compound	space group	theory	result	lab value
Os2CaAs2	I4/mmm	r²SCAN+rVV10	density 10.50 g/cm³; energy above competing phases 248 meV/atom; cohesive energy 5.46 eV/atom; states at Fermi level 0.28 per eV per atom	-
Cr3Be4O13	P-43m	r²SCAN+U	computed band gap 2.50 eV	-
WON	P21/m	r²SCAN	volume 10.3 Å³/atom	-
Th2N2Se	P-3m1	GGA-PBE	density 9.31 g/cm³; energy above competing phases -290 meV/atom; cohesive energy 7.07 eV/atom	density = 9.43 g/cm³ (Ce2O2S type, X-ray density, X-ray diffraction)
LuCuAs2	P4/nmm	r²SCAN	shear modulus 49 GPa; Young's modulus 125 GPa	-
ZnNiCr8	P4mm	GGA-PBE	volume 12.0 Å³/atom	-
MnCu2Ba2O2Te2	I4/mmm	r²SCAN	density 6.58 g/cm³; cohesive energy 4.36 eV/atom	-
CrSbSe3	Pnma	GGA-PBE	largest atomic moment 2.81 μB; magnetisation 0.29 T; lead of parallel spins over the best other order 3 meV per magnetic atom	saturation moment per atom = 0.6 μB (polycrystal, saturation magnetisation by VSM at 1.8 K)
NbO5P	C2	PBE0	band gap by PBE0 5.41 eV	-
SrSb	P63/mmc	r²SCAN	magnetic moment 0.00 μB/atom	-
Sn2Cs2S5	I-42m	r²SCAN+rVV10	computed band gap 2.14 eV	-
Cu3FeF6	P-31m	r²SCAN+U	volume 12.9 Å³/atom	-
InKRb2F6	R3	HSE	computed band gap 7.44 eV	-
Mn2LiKO4	C2/m	r²SCAN+U+rVV10	computed least direct gap 2.22 eV	-
Fe2As	Pbcm	r²SCAN	density 7.78 g/cm³; energy above competing phases 183 meV/atom; cohesive energy 3.96 eV/atom; states at Fermi level 0.38 per eV per atom	-
Ga3AuHf2Sc3	P63/mcm	r²SCAN	shear modulus 38 GPa; Young's modulus 101 GPa	-
LaCo2Ni2B4	P-4	GGA-PBE	shear modulus 67.9 GPa; Young's modulus 182 GPa	-
CrInCs4Cl8	I4/mmm	r²SCAN+U	volume 53.9 Å³/atom	-
Mg4Mn5As6O24	P21/c	r²SCAN+U	magnetic moment 0.00 μB/atom	-
MgIr	Pm-3m	GGA-PBE	computed band gap 0.00 eV	-
Rb2Te3	Cmc21	r²SCAN+rVV10	energy given off on taking up O2 3.82 eV per molecule; mass that the first step takes up as O2 4.3 %	-
half-Heusler SnCoTa	-	r²SCAN	volume 17.3 Å³/atom	-
Na5P3O10	C2/c	r²SCAN	bulk modulus 49 GPa	-
Os3Ni4Hf3B2	R3m	r²SCAN	formation energy -0.37 eV/atom	-